- Ba2CoMoO6 (Fm-3m, no. 225): HSE03 magnetic moment per atom 0.30 μB/atom
- CoFe (Cm, no. 8), +1.6% uniaxial deformation along [100]: DFT (PBEsol) magnetic moment per atom 2.16 μB/atom; vs experiment: unstrained CoFe (Pm-3m): saturation moment per atom = 2.42 μB (ordered alloy)
- TaTi2MoCN3 (P3m1), on the lattice of TaMoW2CN3: r2SCAN meta-GGA magnetic moment per atom 0.22 μB/atom
- Sr3MnV2O9 (P1, no. 1): r2SCAN meta-GGA magnetic moment per atom 0.33 μB/atom
- L10 FePt (P4/mmm), +1.5% biaxial strain in the (001) plane: DFT (PBEsol) magnetic moment per atom 1.64 μB/atom; vs experiment: unstrained FePt (P4/mmm): net moment = 1.7 μB/atom
- Ruddlesden–Popper K2NiF4: r2SCAN meta-GGA magnetic moment per atom 0.00 μB/atom
- Fe2Co3Mn3 (R-3m, no. 166): DFT (PBEsol) magnetic moment per atom 1.83 μB/atom
- Ca2FeP2O8 (C2/m, no. 12): PBE+U magnetic moment per atom 0.00 μB/atom
- MnFeCoSn (F-43m, no. 216): DFT (PBEsol) magnetic moment per atom 1.02 μB/atom; vs experiment: saturation moment per atom = 1.025 μB (5 K, SQUID-VSM magnetometry)
- Co3Mn2S2 (R-3m), -1.5% biaxial strain in the (0001) plane: DFT (PBEsol) magnetic moment per atom 1.03 μB/atom
- CuFeSe2 (P3m1, no. 156), biaxially strained by +1.5% in the (0001) plane, cell otherwise fixed: DFT (PBE) magnetic moment per atom 0.96 μB/atom
- ordered MnS0.5Te0.5 (R-3m, no. 166), +2.4% uniaxial deformation along [0001]: WC magnetic moment per atom 0.00 μB/atom